Calculated properties

La-Co-Ni compound La2Co3Ni (space group No. 166) by MACE-MPA-0 (machine-learned potential) → second-order elastic constant C44 14.24 GPa, frequency of the highest optical mode at Γ in the computed cell 169.5 cm^-1, Poisson's ratio (Hill) 0.430, polycrystalline longitudinal elastic wave velocity v_l 3.816 km/s, shear sound speed (polycrystalline) 1.341 km/s, θ_D from the mean sound velocity 178.8 K
Nb-Ir compound NbIr3 (space group No. 221) by PBEsol → V/N 15 Å^3/atom [expt.: volume = 14.75 Å³/atom (diffraction)]